DFT results

Crystal & Space group & System & expt. & Method & Remark & Formation energy [eV/atom] \\
\hline
orthorhombic La4Ir3Ge & #25 & - & - & vdW-DF-C09 & doubtful: it includes the strain energy of another functional's geometry & -0.67 \\
tetragonal Cd5Cu & #123 & - & - & HSE06 & doubtful: it includes the strain energy of another functional's geometry & 0.05 \\
orthorhombic LaCoSi2 & #63 & - & - & PET-OMat-S (machine-learned potential) & - & -0.73 \\
Ag2BiF8 & C2/m & - & - & rev-vdW-DF2 & - & -1.59 \\
trigonal Pb3Mg3SSe5 & #156 & - & - & TPSS & doubtful: it includes the strain energy of another functional's geometry & -0.96 \\
tetragonal In2Cu2BiSb & #115 & - & - & HSE06 & doubtful: it includes the strain energy of another functional's geometry & 0.01 \\
orthorhombic LaScPtCoZn4 & #38 & - & - & PET-OMat-S (machine-learned potential) & - & -0.43 \\
monoclinic CoPS (cobalt phosphosulfide) & #14 & - & - & PET-OMat-S (machine-learned potential) & - & -0.57 \\
orthorhombic Mg5Hg3 & #65 & - & Mg5Hg3 (P63/mcm): formation enthalpy -217 kJ/mol (298 K, Knudsen effusion mass spectrometry) & MACE-MPA-0 (machine-learned potential) & - & -0.19 \\
SrPb2SnTe4 & P4/mmm & - & - & r2SCAN & - & -0.81 \\
tetragonal HgPb4Se4Te & #107 & - & - & HSE06 & doubtful: it includes the strain energy of another functional's geometry & -0.45 \\
monoclinic Cu6Sn5 & #15 & - & formation enthalpy -77.4 kJ/mol (η', 298 K) & SG4 & doubtful: it includes the strain energy of another functional's geometry & -0.10 \\
tetragonal ZrWCoSi2 & #119 & - & - & PBEsol & - & -0.42 \\
tetragonal UGeO4 & #141 & - & - & PBEsol & - & -2.40 \\
Cd5ZnSe5Te & Pmm2 & - & - & LDA & - & -0.47 \\
HfNbAg & I4mm & - & - & RPA@PBEsol & doubtful: it includes the strain energy of another functional's geometry & 0.09 \\
orthorhombic YPd & #63 & - & YPd (phase not stated): formation enthalpy -190 kJ/mol (298 K, high temperature calorimetry) & PBEsol & - & -0.89 \\
rhombohedral Ga4Al3NAs6 & #160 & - & - & r2SCAN & - & -0.40 \\
CCl3F3Si & C2/m & - & - & r²SCAN+D3(BJ) & - & -1.59 \\
monoclinic ZnCuAg3 & #8 & - & - & PBEsol & - & 0.01 \\
tetragonal CrCoCuSn & #129 & - & - & MS1 & doubtful: it includes the strain energy of another functional's geometry & 0.03 \\
NaCl-type indium monoselenide & - & - & InSe (phase not stated): formation enthalpy -0.6115 eV/atom (powder, 298.15 K, uncertainty 13 kJ/mol, auxiliary data not documented, oxygen combustion calorimetry) & SCAN+rVV10 & - & -0.49 \\
trigonal Au4In3Sb3 & #156 & - & - & r2SCAN & - & -0.13 \\
orthorhombic Ti3Ir2NiIn2Si & #38 & Pm order with 55% unlike pairs & - & PBEsol & - & -0.63 \\
hexagonal YPd2In3 & #191 & - & - & HSE06 & - & -0.70 \\
hexagonal TiCr6Ge6 & #191 & - & - & PET-OMat-S (machine-learned potential) & - & -0.14 \\
FeCo5Al2 & I4/mmm & - & - & MACE-MPA-0 (machine-learned potential) & - & -0.26 \\
CsNa2AsSe4 & I-42m & - & - & PET-MAD-S 1.6+D3(BJ) (machine-learned potential) & - & -0.90 \\
monoclinic Ca2LaYIn4Si4 & #12 & - & - & WC & doubtful: it includes the strain energy of another functional's geometry & -0.36 \\
orthorhombic KTlCdZrS4 & #23 & - & - & r2SCAN & - & -1.21 \\
Ir4Co5Ni & P-6m2 & - & - & PBEsol & - & 0.09 \\
rhombohedral barium titanate & #160 & - & BaTiO3 (P4mm): formation enthalpy -1660 kJ/mol (298 K, Barin's thermochemical tables) & LAK & - & -3.45 \\